α-silver gallate in R3̄m, No. 166 / optB88-vdW / effective mass of electrons: 0.28 m_0
Mg₃Pb₅S₈ in R3m, No. 160 / DFT-r2SCAN / computed energy band gap: 1.2 eV
AgNi₃Sn₃ in Cm, No. 8 / DFT-r2SCAN / Ag-site bond length averaged over the 12 nearest neighbours: 2.977 Å
potassium pentachlorooxomolybdate(V) in I4mm, No. 107 / PET-OMat-S (machine-learned potential) / V/N: 28 Å³ per atom; vs measured: K2MoOCl5 (Pnma): volume 25.21 Å³/atom (diffraction)
CuZnS₂ in P3m1, No. 156 / r2SCAN+D3(BJ) (remark: doubtful: it includes the strain energy of another functional's geometry) / enthalpy of formation: -0.6 eV/atom
Ba₂LaSbO₆ in Fm3̄m, No. 225, at the lattice parameters of Ba₂DySbO₆ / PBEsol+SOC / computed smallest valence-to-conduction band gap at the same k-point: 4.497 eV
TiIrCoRu in F4̄3m, No. 216 / DFT-r2SCAN / density: 11.71 g/cm3 / average nearest-neighbor distance: 2.641 Å / lattice parameter along the a axis: 6.099 Å / Ru-site bond length averaged over the 8 nearest neighbours: 2.641 Å
C₅FeO₅ in C2/c, No. 15, 8 GPa / N12-SX / computed energy band gap: 4.6 eV
YGaO₃ in Imma, No. 74 / DFT-PBEsol / enthalpy of formation: -2.8 eV/atom
RuSn₂ in I4/mcm, No. 140, under uniaxial strain of -2.4% in the [100] direction / DFT-PBEsol / electronic density of states near the Fermi level (within about 0.2 eV): 0.600 states/eV per atom / E(ε) − E(0): 6.366 meV atom⁻¹ / uniaxial normal stress (compression negative): -4.352 GPa
AlGaP2Te4Se4 in P1 / HISS / computed smallest valence-to-conduction band gap at the same k-point: 1.752 eV
BaScCoO₆ in P312, No. 149 / PBEsol+DMFT / largest persistent d-electron local moment in the paramagnet: 1.954 μB / maximum short-time (τ = 0) d-shell moment: 2.450 μB
RbTaO3 in Pm-3m, on the lattice of KTaO3 / DFT-PBEsol / effective mass of electrons: 0.38 m_0
YLuBi₂ in P4/mmm, No. 123, at the lattice parameters of YUBi₂ / HSEsol / computed energy band gap: 0.0 eV
carbon dioxide in P4₂/mnm, No. 136, 1.5 GPa / SCAN+rVV10 / computed smallest valence-to-conduction band gap at the same k-point: 7.867 eV
FePt₃Pd₁₂ in P4/mmm, No. 123 / PBEsol+DMFT / largest persistent d-electron local moment in the paramagnet: 3.095 μB / maximum short-time (τ = 0) d-shell moment: 3.200 μB
titanium(III) nitride in P6̄m2, No. 187, at the lattice parameters of MoN / DFT-r2SCAN / electronic density of states near the Fermi level (within about 0.2 eV): 0.241 states/eV per atom / average electron speed at the Fermi level: 3.548 10⁵ m/s / spin polarization ratio near the Fermi energy: 0.74 % / Hill-averaged shear modulus G_H: 166.6 GPa / polycrystalline Young's modulus (Hill): 404.4 GPa / elastic stiffness coefficient c11: 523.8 GPa; vs measured: unstrained TiN (Fm-3m): Young's modulus 440 GPa; unstrained TiN (cubic, Fm-3m): shear modulus 192 GPa
RbLiSe in P4/nmm, -1.2% uniaxial strain along [100] / rev-vdW-DF2 (remark: without LO-TO splitting) / highest optical phonon frequency at Γ: 371 cm^-1
Cs₃K₃P₂ in R3̄m, No. 166 / MACE-MPA-0 (machine-learned potential) / incompressibility: 8 GPa
Ti₄FeAu₃ in P4/mmm, No. 123, -0.75% biaxial strain parallel to (110) / SevenNet-0 (machine-learned potential) / V/N: 16 Å³ per atom
LaMn₂SiN in Cmcm, No. 63, under uniaxial strain of -0.75% in the [100] direction / DFT-PBEsol / V/N: 14 Å³ per atom
LaBi₂O₄Cl in P4/mmm, No. 123 / DFT-r2SCAN / V/N: 18 Å³ per atom
MnSe in P-3m1 / TPSSh / total magnetic moment per atom: 0.0 Bohr magnetons per atom
Sc₂NbVO₈ in Amm2, No. 38 / HSE06+BSE / binding energy E_bind of the lowest momentum-direct exciton: 1.329 eV / energy of the lowest optically active exciton: 3.706 eV / 589 nm refractive index with excitonic contributions included: 2.151
CsKUBr₆ in F4̄3m, No. 216 / HSE03 / total magnetic moment per atom: 0.2 Bohr magnetons per atom
Ba2CoAgN2 in Pmmm / DFT-r2SCAN / total magnetic moment per atom: 0.0 Bohr magnetons per atom
IrCu6 in R-3m / DFT-PBEsol / enthalpy of formation: 0.0 eV/atom
Pb₂YNbO₆ in C2/m, No. 12 / DFT-r2SCAN / density: 7.987 g/cm3 / average nearest-neighbor distance: 2.132 Å / lattice parameter along the a axis: 10.03 Å / b lattice parameter: 5.861 Å / c-axis lattice parameter: 5.972 Å / angle between the a and c axes of the conventional cell: 125.0 degrees
copper germanium sulphide in Cm, No. 8, ordered Cm structure / DFT-PBEsol / electronic density of states near the Fermi level (within about 0.4 eV): 0.361 states/eV per atom / ΔE vs. Cc order: 77.21 meV atom⁻¹
Nb₃Ru₄Zn in R3̄m, No. 166 / DFT-HSE06 / electronic density of states near the Fermi level (within about 0.2 eV): 0.260 states/eV per atom
Y₃GaSe₄S₂ in P1, No. 1 / DFT-r2SCAN / lattice parameter along the a axis: 6.654 Å / b lattice parameter: 8.745 Å / c-axis lattice parameter: 8.820 Å / density: 4.747 g/cm3 / average nearest-neighbor distance: 2.554 Å / d_min(Ga–first shell): 2.286 Å
Sr₃Ca₃As₄P₂ in P6̄2m, No. 189 / DFT-HSE06 / computed energy band gap: 0.8 eV